Simulation summary

Crystal  Space group  System  Method  Remark  Result  experimental value
tetragonal Cs$_{2}$SrMnI$_{2}$Br$_{4}$  I4/mmm  -  PBEsol  -  largest local spin magnetic moment μ$_{spin}$ 4.438 Bohr magnetons  -
tetragonal Li$_{2}$MnSnSe$_{4}$  I$\bar{4}$  -  TASK  -  largest local spin magnetic moment μ$_{spin}$ 4.527 Bohr magnetons  -
defect chalcopyrite MnGa$_{2}$Se$_{4}$  -  -2.4% biaxial strain in the (001) plane  LDA  -  largest local spin magnetic moment μ$_{spin}$ 3.936 Bohr magnetons; strain energy 4.674 meV atom⁻¹; average in-plane stress (tensile positive) -1.368 GPa  unstrained MnGa2Se4 (I-4): ordered moment = 4.8 μB (for Mn, neutron powder diffraction at 4.2 and 3 K)
monoclinic Ni$_{2}$As$_{2}$O$_{7}$  C2/m  at 15 GPa  mBJ  -  largest local spin magnetic moment μ$_{spin}$ 1.821 Bohr magnetons  -
orthorhombic Cs$_{3}$RbNi$_{2}$O$_{4}$  Amm2  -  r2SCAN+rVV10  -  largest local spin magnetic moment μ$_{spin}$ 1.312 Bohr magnetons; enthalpy of mixing ΔH$_{mix}$ from the I4/mmm end members Cs$_{2}$NiO$_{2}$ and Rb$_{2}$NiO$_{2}$ 7.539 meV atom⁻¹  -
tetragonal V$_{2}$SiO$_{5}$  I4$_{1}$/amd  -4.5% uniaxial strain along [001]  HSE06  -  largest local spin magnetic moment μ$_{spin}$ 1.881 Bohr magnetons  -
rhombohedral VCl$_{3}$  R$\bar{3}$c  -  HSE06  -  largest local spin magnetic moment μ$_{spin}$ 1.866 Bohr magnetons  -
tetragonal PbFe$_{2}$S$_{4}$  I4/m  -  TASK  -  largest local spin magnetic moment μ$_{spin}$ 3.632 Bohr magnetons  -
tetragonal rutile VO$_{2}$  -  -0.75% biaxial strain in the (110) plane  HSE06  -  largest local spin magnetic moment μ$_{spin}$ 0.885 Bohr magnetons; strain energy 2.413 meV atom⁻¹; average in-plane stress (tensile positive) -5.381 GPa  -
MgCdMn4Te6  P3m1  -  MS2  not the ground state  largest local spin magnetic moment μ$_{spin}$ 4.443 Bohr magnetons  -
hexagonal GdHBr$_{2}$  P6$_{3}$/mmc  on the lattice of ErHBr2  r2SCAN+D3(BJ)  -  largest local spin magnetic moment μ$_{spin}$ 6.828 Bohr magnetons  -
alpha-TiBr$_{3}$  -  -  HSE06+D3(BJ)  -  largest local spin magnetic moment μ$_{spin}$ 0.910 Bohr magnetons  -
tetragonal La$_{2}$Mn$_{2}$O$_{3}$Te$_{2}$  I4/mmm  -2.4% biaxial strain in the (100) plane  HSE06  doubtful: the result may have an error that comes from the set-up or the analysis  largest local spin magnetic moment μ$_{spin}$ 4.253 Bohr magnetons  -
CaNi4O8  R-3m  +1.5% biaxial strain in the (0001) plane  HSE06  -  largest local spin magnetic moment μ$_{spin}$ 1.704 Bohr magnetons  -
tetragonal EuMg$_{6}$In$_{2}$  P4/mmm  -  PBEsol+SOC  -  largest local spin magnetic moment μ$_{spin}$ 6.532 Bohr magnetons; maximum magnitude of the site-projected orbital moment 0.342 Bohr magnetons  -
monoclinic Cu$_{2}$NiSiO$_{4}$  P2/m  +1.6% uniaxial strain along [001], other dimensions held  HSE06  -  largest local spin magnetic moment μ$_{spin}$ 1.713 Bohr magnetons; strain energy 3.891 meV atom⁻¹; applied uniaxial stress (σ > 0 for tension) 7.586 GPa  -